DFT results

Crystal, Symmetry, Case, Theory, Remark, Result, experiment
Ge5Si9, "Cm, monoclinic", -, GFN1-xTB (tight binding), without LO-TO splitting, highest phonon wavenumber at q = 0 (without LO–TO splitting) 435 cm⁻¹, -
MnCoTe2, "Pmma, orthorhombic", -, DFT (PBEsol), -, formation energy -0.06 eV/atom, -
InSc2AlN4, "P-4m2, tetragonal", -, DFT (PBEsol), without LO-TO splitting, highest phonon wavenumber at q = 0 (without LO–TO splitting) 670 cm⁻¹, -
In2BP2Sb, I4mm, -, PET-OMat-S (machine-learned potential), -, formation energy 0.46 eV/atom, -
Mn2NiCdSb2, "R3m, rhombohedral", -, MACE-MPA-0 (machine-learned potential), -, bulk elastic modulus 42 GPa, -
zinc-blende gallium monophosphide, -, -, PBE+rVV10L, -, V/N 20.6 Å3/atom, volume = 20.24 Å³/atom (diffraction)
In3PAsN, "Pm, monoclinic", -, DFT (PBE), -, crystallographic density D_x 5.477 g/cc; ⟨d_NN⟩ 2.381 Å; a-axis length 7.040 Å; b-axis lattice constant 4.048 Å; c 9.881 Å; cell angle beta (conventional cell) 90.35 deg, -
delta-GaSe, P63mc, -0.5% uniaxial strain along [11-20], HSE06@PBE, -, calculated bandgap 1.74 eV, "GaSe (P63mc): band gap = 2.3 eV (film, 3 layers, 77 K, scanning tunnelling spectroscopy)"
AgCuCl2, "P3m1, trigonal", "under biaxial strain of +3.6% in the (0001) plane, other dimensions fixed", GFN1-xTB (tight binding), -, lowest zone-centre optic mode frequency (negative when imaginary) 46.96 cm⁻¹, -
HfMoCN, P3m1, -, PET-OMat-S (machine-learned potential), without LO-TO splitting, highest phonon wavenumber at q = 0 (without LO–TO splitting) 728 cm⁻¹, -
Ga4TeSe2S, "P3m1, trigonal", "biaxial ε_∥ = -3%, (0001) plane", PBE+D3(BJ), -, lowest zone-centre optic mode frequency (negative when imaginary) 20.27 cm⁻¹, -
RbNiNb2O7, "Pmc2_1, orthorhombic", -, PBE+U, -, formation energy -2.37 eV/atom, -
BaHfNi4Al6, "P6/mmm, hexagonal", uniaxial strain ε = -2% along [1-100], MACE-MPA-0 (machine-learned potential), -, V/N 16.1 Å3/atom, -
W2GeSi3, "C2/m, monoclinic", "uniaxial [100] strain of +1.5%, laterally clamped", SevenNet-0 (machine-learned potential), -, "E_strain 3.104 meV per atom; σ (uniaxial, tension positive) 4.606 GPa", -
Ru4RhCoAl6, "P4mm, tetragonal", "biaxial ε_∥ = +2.25%, (001) plane", DFT (PBEsol), -, strain along the (001) plane normal -1.660 %, -
In2PAs, "P-4m2, tetragonal", -, PBE+D3, -, V/N 27.6 Å3/atom, -
BaGeO2S, P4/mmm, at 10 GPa, DFT (PBE), -, "a-axis length 4.038 Å; c 4.558 Å; crystallographic density D_x 6.122 g/cc; ⟨d_NN⟩ 2.238 Å; ⟨d_NN⟩ (Ge site, 4-fold coordination) 2.019 Å", -
IrRh3, P-6m2, -, DFT-LDA, -, density of states at the Fermi energy 1.269 states/eV per atom, -
cadmium(II) selenide (CdSe), "P6_3/mmc, hexagonal", -, SCAN, -, V/N 23.2 Å3/atom, CdSe (P63mc): volume = 28.05 Å³/atom (diffraction)
rock-salt stannous telluride, -, "biaxial ε_∥ = -3%, (001) plane", r2SCAN meta-GGA, -, "E_strain 26.51 meV per atom; average in-plane normal stress (+ tensile, − compressive) -4.727 GPa", -
CoNiSnSi, P4mm, -1.5% biaxial strain in the (001) plane, DFT (PBE), doubtful, DOS within ~0.2 eV of E_F 0.636 states/eV per atom, -
ZnCrSi, "C2, monoclinic", -, SevenNet-l3i5 (machine-learned potential), -, formation energy -0.01 eV/atom, -
CrCuSeTe, P3m1, +0.8% uniaxial strain along [0001], DFT (PBEsol), doubtful, "σ (uniaxial, tension positive) 0.254 GPa", -
Ni3Ag3Sn2, Pm, +3.6% biaxial strain in the (001) plane, DFT (PBE), -, a-axis length 5.561 Å; b-axis lattice constant 4.555 Å; c 5.347 Å; crystallographic density D_x 9.059 g/cc; ⟨d_NN⟩ 2.639 Å; minimum distance from Ni to its nearest neighbors 2.570 Å, -